Computed values

ilmenite-type manganese(II) titanate by rigid-ion Morse (force field) => cell volume per atom 11.2 A^3/atom; vs experiment: volume = 10.89 Å³/atom (diffraction)